{"formula": "NbWSSe3", "sg": "P3m1", "case": "at 8 GPa", "xc": "optB88-vdW", "density of states within about 0.2 eV of the Fermi energy [states/eV per atom]": 0.473}
{"formula": "MgCdZn3Se5", "sg": "R3m", "xc": "hybrid DFT (HSE06)", "theoretical minimum vertical band gap [eV]": 2.119}
{"formula": "calcium ferrate(VI) (CaFeO4)", "sg": "I-4", "case": "cell parameters taken from CaRuO4", "xc": "hybrid DFT (HSE06)", "average nearest-neighbour interatomic distance [angstrom]": 1.777, "mean bond length between the Fe site and its 4 nearest neighbours [angstrom]": 1.633}
{"formula": "CuAu-type copper gallium sulfide", "xc": "PET-OMAD-S (machine-learned potential)", "volume per atom [Å3/atom]": 18.3, "lab value": "CuGaS2 (I-42d): volume 18.72 Å³/atom (diffraction)"}
{"formula": "AuCrS2", "sg": "R-3m", "xc": "r²SCAN50", "volume per atom [Å3/atom]": 19.4, "lab value": "AuCrS2 (R3m): volume 18.78 Å³/atom (diffraction)"}
{"formula": "Ca4PCl5", "sg": "C2/m", "case": "cell parameters taken from Ca4PBr5", "xc": "DD-RSH-CAM", "theoretical band gap [eV]": 4.39}
{"formula": "CrAlH6", "sg": "R-3", "xc": "HSE03", "volume per atom [Å3/atom]": 8.5}
{"formula": "Hf2TiSiC4", "sg": "P3m1", "xc": "DFT (r2SCAN)", "lattice parameter along the a axis [angstrom]": 3.404, "lattice constant c [angstrom]": 11.01, "volumetric mass density [g/cc]": 7.231, "average nearest-neighbour interatomic distance [angstrom]": 2.022}
{"formula": "ordered ZnSn0.5Si0.5N2", "sg": "I-4", "xc": "r²SCAN+D3(BJ)", "low-frequency dielectric constant": 10.4}
{"formula": "Li5HF4", "sg": "R-3m", "case": "(0001)-plane biaxial strain: +1%", "xc": "r²SCAN+rVV10", "volume per atom [Å3/atom]": 8.0}
{"formula": "Ti3MoRu2", "sg": "P4/mmm", "xc": "DFT (r2SCAN)", "volume per atom [Å3/atom]": 14.8}
{"formula": "Ag2LaSi2", "sg": "P4/mmm", "xc": "DFT (PBEsol)", "volume per atom [Å3/atom]": 19.1, "lab value": "Ag2LaSi2 (I4/mmm): volume 19.63 Å³/atom (diffraction)"}
{"formula": "ordered Cd0.4Zn0.6Te", "sg": "I-4m2", "xc": "BLYP", "remark": "doubtful: it includes the strain energy of another functional's geometry", "heat of formation [eV/atom]": -0.51}
{"formula": "Ba4PdP", "sg": "P2/m", "xc": "hybrid DFT (HSE06)", "density of states within about 0.4 eV of the Fermi energy [states/eV per atom]": 0.583}
{"formula": "ordered Ta1.5Nb0.5HfC3", "sg": "P3m1", "xc": "TPSS", "density of states within about 0.4 eV of the Fermi energy [states/eV per atom]": 0.294}
{"formula": "Ge5C3", "sg": "Cm", "case": "(001)-plane biaxial strain: -1%", "xc": "DFT (r2SCAN)", "lattice parameter along the a axis [angstrom]": 10.88, "b [angstrom]": 3.375, "lattice constant c [angstrom]": 6.274, "volumetric mass density [g/cc]": 5.803, "average nearest-neighbour interatomic distance [angstrom]": 1.904, "shortest center-to-vertex distance in the C coordination polyhedron [angstrom]": 1.559}
{"formula": "CaCu2O4", "sg": "I41/a", "xc": "DFT-LDA", "remark": "doubtful: it includes the strain energy of another functional's geometry", "heat of formation [eV/atom]": -1.65}
{"formula": "NbW", "sg": "P4/nmm", "xc": "MS1", "density of states within about 0.2 eV of the Fermi energy [states/eV per atom]": 0.563, "Fermi-surface average of vF [10⁵ m/s]": 7.666}
{"formula": "hexagonal-diamond germanium", "case": "-2% [1-100] uniaxial strain", "xc": "DFT (r2SCAN)", "mean transverse normal strain [%]": 0.340}
{"formula": "Ba3LaO4", "sg": "C2/m", "case": "under biaxial strain of -4.5% in the (001) plane, other dimensions fixed", "xc": "HISS", "density of states within about 0.2 eV of the Fermi energy [states/eV per atom]": 0.195, "elastic strain energy [meV atom⁻¹]": 60.39, "avg. in-plane stress (+ = tension) [GPa]": -12.31}
{"formula": "BaAu2ZnGa", "sg": "I-4m2", "xc": "TM", "theoretical band gap [eV]": 0.00}
{"formula": "CdAl2SeTe3", "sg": "P1", "case": "+1.5% [010] uniaxial strain", "xc": "EV93", "theoretical band gap [eV]": 2.11}
{"formula": "RbScTe2", "sg": "P63/mmc", "xc": "DFT (r2SCAN)", "lattice parameter along the a axis [angstrom]": 4.327, "lattice constant c [angstrom]": 16.92, "volumetric mass density [g/cc]": 4.669, "average nearest-neighbour interatomic distance [angstrom]": 3.133, "shortest center-to-vertex distance in the Sc coordination polyhedron [angstrom]": 2.970, "maximum first-shell Sc–neighbour separation r_max [angstrom]": 2.970}
{"formula": "ScNiCuZn", "sg": "F-43m", "xc": "hybrid DFT (HSE06)", "density of states within about 0.2 eV of the Fermi energy [states/eV per atom]": 0.448, "Fermi-surface average of vF [10⁵ m/s]": 6.953}
{"formula": "iodine trichloride (ICl3)", "sg": "P-1", "xc": "HSE06+D3", "wavenumber of the lowest-lying optical phonon at the Brillouin zone centre (negative if imaginary) [1/cm]": 38.60}
{"formula": "NiCuTe", "sg": "F-43m", "xc": "DFT (PBEsol)", "volume per atom [Å3/atom]": 16.1}
{"formula": "Pt4Pd6LiCu", "sg": "I4/mmm", "xc": "DFT-LDA", "remark": "doubtful: it includes the strain energy of another functional's geometry", "heat of formation [eV/atom]": -0.08}
{"formula": "BeZnI3Br", "sg": "P1", "xc": "r²SCAN+D3(BJ)", "remark": "doubtful", "mh* (harmonic average over directions) [m_e]": 1.296}
{"formula": "B2PSb", "sg": "R3m", "case": "+1.5% [0001] uniaxial strain", "xc": "DFT (r2SCAN)", "volume per atom [Å3/atom]": 15.0}
{"formula": "Li2CdCl2Br2", "sg": "Cmmm", "case": "cell parameters taken from Li2MgCl2Br2", "xc": "DFT (PBEsol)", "low-frequency dielectric constant": 12.5}
{"formula": "YMnIr2Al", "sg": "I-4m2", "xc": "DFT (PBEsol)", "remark": "not the ground state; without LO-TO splitting", "highest Γ-point phonon frequency [1/cm]": 328}
{"formula": "BeCd3Se2Te2", "sg": "C2", "xc": "DFT (PBEsol)", "heat of formation [eV/atom]": -0.48}